Simulation summary

AlIn₂SbAs₂ (#119) was studied in DFT-HSE06, where its computed band-gap energy equals 0.78 eV.
ilmenite-type cadmium titanate was studied in HSEsol, where its computed band-gap energy equals 4.57 eV. In experiments on CdTiO3 (R-3), the band gap is 4.0 eV (film, 151.04 nm, UV-Vis transmission).